Computed values

With SevenNet-l3i5 (machine-learned potential), we obtain for cubic BaK$_{3}$ in Fm$\bar{3}$m, No. 225 a cell volume per atom of 72.3 A^3/atom.

With rev-vdW-DF2, we obtain for C15 Pt$_{2}$Y a cell volume per atom of 18.7 A^3/atom. Measurements on it find a volume of 18.34 Å³/atom (diffraction).

With PBEsol, we obtain for monoclinic Si$_{4}$TiZr in C2/m, No. 12 ((010) in-plane biaxial strain of +1%) a cell volume per atom of 15.3 A^3/atom.

With SevenNet-0 (machine-learned potential), we obtain for hexagonal LaCl3 in P63/m a cell volume per atom of 27.4 A^3/atom.